Calculated properties

## Mg$_{3}$CdSe$_{4}$ in P-43m, no. 215
r2SCAN meta-GGA results
enthalpy of formation: -1.29 eV/atom

## spinel CoFe2O4 in Fd-3m
r2SCAN+U results
enthalpy of formation: -1.59 eV/atom
expt.: formation enthalpy = -1089 kJ/mol, or -1.612 eV/atom (298 K, Kubaschewski's thermochemical tables)

## NaCaTiTaO$_{6}$ in Pc, no. 7
r2SCAN meta-GGA results
enthalpy of formation: -3.17 eV/atom

## Sb$_{2}$Si$_{3}$O$_{9}$ in P6$_{3}$/m, no. 176
HSE06+D3 results
enthalpy of formation: -2.36 eV/atom

## Ca$_{3}$CuON$_{2}$ in P4/mmm, no. 123
vdW-DF-cx results
enthalpy of formation: -1.40 eV/atom

## LaPt$_{4}$In in F-43m, no. 216
r2SCAN meta-GGA results
enthalpy of formation: -0.89 eV/atom

## ErCdGa in P-62m
r2SCAN meta-GGA results
enthalpy of formation: -0.59 eV/atom

## YSnGe in Cmcm, no. 63
r2SCAN meta-GGA results
enthalpy of formation: -0.68 eV/atom

## DySiO in R-3m
r2SCAN+rVV10 results
enthalpy of formation: -2.44 eV/atom

## CuGaGeS$_{4}$ in I-4, no. 82
r2SCAN meta-GGA results
enthalpy of formation: -0.58 eV/atom

## Cs$_{2}$LiAlCl$_{6}$ in P-3m1, no. 164
r2SCAN+rVV10 results
enthalpy of formation: -2.19 eV/atom

## CaTiO$_{3}$ (calcium titanate) in R-3, no. 148
HSE06 hybrid DFT results
enthalpy of formation: -3.24 eV/atom
expt.: CaTiO3 (Pnma): formation enthalpy = -1660.6 kJ/mol (298 K)